Computed values

Mg3TeO6 (magnesium orthotellurate) (space group R-3) / r²SCAN / net moment 0.0 μB/atom
magnesium thorium nitride Mg2ThN2 (space group P-3m1), (10-12)-oriented surface / r²SCAN / surface energy 0.8 J/m2
AlSb on GaInPSb at +0% strain, cation first / HSE06 with PBE spin-orbit shift and PBE potential alignment (remark: positive if it keeps its carrier in the second material) / valence band offset -0.0115 eV / conduction band offset 0.897 eV
Cu2O with 10^18.5 nitrogen dopant atoms per cubic centimetre, synthesized at 900 °C with the anion share set to 1 / VASP (PBEsol with hybrid band edges) / acceptor level 0.512 eV
MgWN2 (space group P63/mmc) / r²SCAN / shear modulus 214 GPa / Young's modulus 512 GPa
CsCl-type LiPd(310) surface / r2SCAN+rVV10 / work function 3.7 eV
WSe2, doped with 10^20.52 cm⁻³ Nb, grown at 1100 °C with anion share 0.8 / VASP (PBEsol with hybrid band edges) / log10 of the holes per cm³ 20.52 / acceptor level 0.139 eV / supersaturation -0.166 eV
Ca4Cu3P3 (space group R3m) / r²SCAN / net moment 0.0 μB/atom
Ni2RhPt2 intermetallic (space group I4mm), (001)-oriented surface / RPBE / adsorption energy of whole N2 in RPBE -0.23 eV
Ga2SeS (space group P-3m1), (0001) surface / r2SCAN+rVV10 / semilocal ionisation energy 5.68 eV / semilocal electron affinity 3.96 eV
rhombohedral yttrium oxyfluoride / HSE06 / computed least direct gap 6.64 eV; vs measured: band gap 7.2 eV (powder)
zinc beryllium telluride ZnBeTe2 (space group I-42d) / HSE06 / computed band gap 2.8 eV
CaAgP3O9 (space group P-1) / r²SCAN / energy of formation -2.4 eV/atom
Cs2NiCuAs2 (space group Pmc21) / r²SCAN (remark: the magnetic order is undecided) / largest atomic moment 0.33 μB / magnetisation 0.00 T / size of the spin polarisation at Fermi level 0.0 % / lead of parallel spins over the best other order -0.6 meV per magnetic atom
ZrO2: monoclinic ZrO2 with 3 C and 1 H added, and 2 O removed, in charge state +1, structure 2e10ae / our DFT code (PBEsol) / energy from the start -5.01 eV
PrCoSi (space group P4/nmm) / r²SCAN / volume 20 Å³/atom
radium barium oxide RaBaO2 (space group Fd-3m) / HSE06 / computed band gap 3.2 eV
Hf2PON(01-12) surface (space group P3m1) / r²SCAN / surface energy 1.3 J/m2
thallium tin fluoride TlSnF7 (space group P2_1) / r2SCAN+rVV10 / computed band gap 2.8 eV
KBaNiF7 (space group Cc), no spin / r2SCAN+U / volume 15 Å³/atom
NpAs (neptunium arsenide) (space group R-3m) / r²SCAN / energy of formation -1.5 eV/atom
nickel gallium silicide Ni2Ga2Si (space group P-3m1) / r²SCAN / computed band gap 0.0 eV
barium gold silicide BaAuSi (space group P6_3/mmc) / r²SCAN / computed band gap 0.0 eV
Rh3Te2 (space group Cmcm), (130) surface / r²SCAN / surface energy 0.8 J/m2